Computed values

Task: estimate the r2SCAN+U result for CsCuO(O2) (P21/c).
Answer: bulk modulus K 17 GPa

Task: estimate the GGA-PBEsol result for Ti5Si3 (I4/mcm).
Answer: bulk modulus K 153 GPa
In the lab, Ti5Si3 (P63/mcm) shows a bulk modulus of 140 GPa (single crystal, Hill average of elastic constants measured by resonance).

Task: estimate the GGA-PBEsol result for Au4Hf (#87).
Answer: bulk modulus K 177 GPa

Q: What does r2SCAN+U give for V2Cu2Tl3O8 (#2)?
A: The bulk modulus K is 30 GPa.

Q: What does r²SCAN give for dithorium trisulfide (#62)?
A: The bulk modulus K is 99 GPa.

Q: What does r²SCAN give for K2Ge2S5·H2O (#1)?
A: The bulk modulus K is 9 GPa.

Task: estimate the r²SCAN result for Ti5Ca4N9 (#12).
Answer: bulk modulus K 148 GPa

Task: estimate the r2SCAN+rVV10 result for ordered Sb2Te0.5Se2.5 (#11).
Answer: bulk modulus K 27 GPa